formula & symmetry & system & functional & remark & result & measured \\
\hline
Nb2Fe3Al & P63/mmc & (11-22) surface & r2SCAN meta-GGA & - & work function Φ 4.14 eV & - \\
ScRh$_{3}$O$_{6}$ & P2$_{1}$/c & - & r2SCAN meta-GGA & - & V/N 10.7 Å3/atom & - \\
Hf2Ga2N & P63/mmc & - & r2SCAN meta-GGA & - & calculated density 10.24 g/cc; ΔE vs. competing phases 345 meV per atom; cohesive energy per atom 5.36 eV atom⁻¹; N(E$_{F}$) 0.40 per eV per atom & - \\
HoCr$_{2}$O$_{5}$ & Cmcm & - & r2SCAN+U & - & V/N 12.2 Å3/atom & - \\
BaWF$_{8}$ & P2$_{1}$2$_{1}$2$_{1}$ & - & r2SCAN meta-GGA & - & formation energy per atom -3.31 eV atom⁻¹ & - \\
LiMn2GaGe2 & P4mm & - & r2SCAN meta-GGA & - & bulk modulus B$_{0}$ 59 GPa & - \\
AcS2 & C2/m & - & r2SCAN meta-GGA & - & r2SCAN electronic dielectric constant 5.68 & - \\
PtSi$_{2}$O$_{6}$ & P$\bar{1}$ & - & r2SCAN+rVV10 & - & formation energy per atom -2.21 eV atom⁻¹ & - \\
MgCdSi & Pm & - & r2SCAN meta-GGA & - & formation energy per atom -0.03 eV atom⁻¹ & - \\
NiCo$_{2}$SnO$_{6}$ & P$\bar{1}$ & - & r2SCAN+U+rVV10 & - & V/N 10.3 Å3/atom & - \\
BaMnF$_{4}$ & Cmc2$_{1}$ & - & r2SCAN+U & - & V/N 15.9 Å3/atom & volume = 15.93 Å³/atom (245 K, diffraction) \\
ThCoSn & P$\bar{6}$2m & - & DFT (PBEsol) & - & calculated density 11.13 g/cc; ΔE vs. competing phases -69 meV per atom; N(E$_{F}$) 0.28 per eV per atom & - \\
LaRhGa$_{4}$Ge$_{2}$ & P4/mmm & - & r2SCAN meta-GGA & - & magnetization M 0.00 Bohr magnetons per atom & - \\
MnPt$_{2}$AsF$_{3}$ & P2$_{1}$/m & - & a learned potential, on a structure that the potential relaxed and DFT didn't & - & MLIP-relaxed volume (no DFT relaxation) 17.17 Å3/atom; MLIP formation energy (MLIP-relaxed structure, no DFT relaxation) -1.370 eV atom⁻¹; ΔE$_{MLIP}$ vs. competing phases (MLIP-relaxed, not DFT-relaxed) 425 meV per atom & - \\
Mo$_{2}$Mn$_{3}$Si & P6$_{3}$/mmc & - & r2SCAN meta-GGA & - & bulk modulus B$_{0}$ 190 GPa & - \\
Cs$_{3}$C$_{2}$Br & Cm & - & r2SCAN meta-GGA & - & calculated density 2.96 g/cc; ΔE vs. competing phases 226 meV per atom; cohesive energy per atom 3.58 eV atom⁻¹ & - \\
CsBaAs & F$\bar{4}$3m & (331) facet & r2SCAN meta-GGA & - & specific surface energy 0.24 J m-2 & - \\
WMo$_{4}$Fe & P4/mmm & - & r2SCAN meta-GGA & - & largest local moment 2.69 μB; magnetization 0.00 T; abs((N_↑ − N_↓)/(N_↑ + N_↓)) at E$_{F}$ 0.00 %; FM stabilisation energy against the most favourable competing order -8 meV per magnetic atom & - \\
V12Cu3Ga4AlN4 & R3 & - & r2SCAN meta-GGA & - & formation energy per atom -0.73 eV atom⁻¹ & - \\
Cs$_{6}$MgGe$_{8}$ & Pnnm & - & HSE06 hybrid DFT & - & computed band gap 1.73 eV & - \\
NaSr7Ti4V4N16 & Cm & - & r2SCAN meta-GGA & - & magnetization M 0.00 Bohr magnetons per atom & - \\
CsAgF$_{6}$ & R$\bar{3}$ & - & r2SCANh & - & magnetization M 0.00 Bohr magnetons per atom & - \\
GaTi$_{2}$TaO$_{8}$ & P2/m & - & DD-r2SCANH with spin-orbit coupling & - & computed band gap 4.33 eV & - \\
AuNbN$_{2}$ & R$\bar{3}$m & - & r2SCAN meta-GGA & - & calculated density 9.87 g/cc; ΔE vs. competing phases 242 meV per atom; cohesive energy per atom 5.33 eV atom⁻¹ & - \\
Ca$_{2}$NiAg & Cmcm & - & r2SCAN meta-GGA & - & formation energy per atom -0.13 eV atom⁻¹ & - \\
Cd$_{6}$TcO$_{8}$ & Fm$\bar{3}$m & - & HSE06 hybrid DFT & - & computed band gap 1.01 eV & - \\
Lu$_{4}$Co$_{4}$Tl$_{3}$Ga & Pmm2 & - & DFT (PBEsol) & - & bulk modulus B$_{0}$ 85 GPa & - \\
Nb$_{4}$Fe$_{7}$Ge & P$\bar{3}$m1 & double counting: fixed, bands: pbesol, kelvin: 600 & PBEsol+DMFT at 600 K with a fixed double counting, paramagnetic & - & paramagnetic DMFT band gap 0.0 eV; correlation-induced mass enhancement calculated with DMFT 2.12; Sommerfeld coefficient γ per formula unit from DMFT 122.2 mJ/(mol K²); largest long-lived local moment of the paramagnet along a single axis from dynamical mean-field theory 0.99 μB; largest instantaneous local magnetic moment along one axis from DMFT 2.04 μB & - \\
ScZr4Ti3Fe16 & P-43m & - & r2SCAN meta-GGA & - & modulus of rigidity (G) 84 GPa; elastic modulus 209 GPa & - \\
Ca$_{2}$Cu$_{3}$Mn$_{3}$Tc$_{8}$O$_{24}$ & Pm$\bar{3}$ & - & r2SCAN+U & the magnetic order is undecided & largest local moment 4.08 μB; magnetization 0.16 T; FM stabilisation energy against the most favourable competing order -177 meV per magnetic atom & - \\
Ti$_{2}$VCoZnSi & Pc & - & r2SCAN meta-GGA & the magnetic order is undecided & largest local moment 0.70 μB; magnetization 0.16 T; abs((N_↑ − N_↓)/(N_↑ + N_↓)) at E$_{F}$ 3 % & - \\
Cu$_{5}$MgO$_{8}$ & P2$_{1}$/c & - & r2SCAN meta-GGA & - & computed band gap 0.41 eV & - \\